Calculated properties

DFT (r2SCAN) predicts that Ga3NiCo2 (space group P4/mmm, no. 123) (ε_biax = -0.5% in the (001) plane) has a unit-cell parameter a of 2.763 angstrom, a lattice constant c of 9.148 angstrom, a mass density of 9.169 g/cm^3, an avg. NN distance rNN of 2.472 angstrom, a minimum first-shell distance around Ga of 2.462 angstrom and a distance from Ga to its farthest first-shell neighbor of 3.130 angstrom.

HSE06+D3 gives beta-As2Te3 (ε_biax = +1.5% in the (0001) plane) a unit-cell parameter a of 4.084 angstrom, a lattice constant c of 28.78 angstrom, a mass density of 6.383 g/cm^3, an avg. NN distance rNN of 2.851 angstrom, a minimum first-shell distance around Te of 2.821 angstrom and a distance from Te to its farthest first-shell neighbor of 2.971 angstrom. As measured, unstrained As2Te3 (R-3m) has a = 4.047, c = 29.492 Å (300 K, powder diffraction). As measured, unstrained As2Te3 (monoclinic, C2/m) has a density of 6.25 g/cm³.

hybrid DFT (HSE06) predicts that Ge6SnSi3C6 (space group Pm, no. 6) (ε_biax = -1% in the (001) plane) has a unit-cell parameter a of 5.784 angstrom, a b-axis lattice constant of 6.761 angstrom, a lattice constant c of 5.931 angstrom, a mass density of 5.363 g/cm^3, an avg. NN distance rNN of 1.993 angstrom and a minimum first-shell distance around Si of 1.886 angstrom.

hybrid DFT (HSE06) predicts that Mg7S5Se2 (space group R-3m) has a unit-cell parameter a of 3.723 angstrom, a lattice constant c of 63.84 angstrom, a mass density of 3.175 g/cm^3, an avg. NN distance rNN of 2.623 angstrom, a minimum first-shell distance around Se of 2.683 angstrom and a distance from Se to its farthest first-shell neighbor of 2.683 angstrom.

DFT (PBEsol) gives SnMn3Ge2 (space group P6/mmm, no. 191) a unit-cell parameter a of 5.223 angstrom, a lattice constant c of 3.913 angstrom, a mass density of 7.701 g/cm^3 and an avg. NN distance rNN of 2.494 angstrom.

DFT (PBEsol) predicts that Pd3Ni3Co2 (space group P2/m, no. 10) (uniaxially strained by +2% along [010]) has a unit-cell parameter a of 4.362 angstrom, a b-axis lattice constant of 2.665 angstrom, a lattice constant c of 8.591 angstrom, a mass density of 10.46 g/cm^3, an avg. NN distance rNN of 2.512 angstrom and a minimum first-shell distance around Ni of 2.478 angstrom.

DFT (r2SCAN) predicts that W2MoBaSe3 (space group P2_1/m, no. 11) has a unit-cell parameter a of 9.058 angstrom, a b-axis lattice constant of 4.490 angstrom, a lattice constant c of 9.058 angstrom, a mass density of 8.708 g/cm^3, an avg. NN distance rNN of 2.770 angstrom and a conventional unit-cell parameter β of 119.8 °.

DFT (PBEsol) predicts that VPd3 (space group P63/mmc) (+0.75% biaxial strain in the (0001) plane) has a unit-cell parameter a of 5.465 angstrom, a lattice constant c of 4.392 angstrom, a mass density of 10.82 g/cm^3, an avg. NN distance rNN of 2.687 angstrom, a minimum first-shell distance around Pd of 2.686 angstrom and a distance from Pd to its farthest first-shell neighbor of 2.779 angstrom.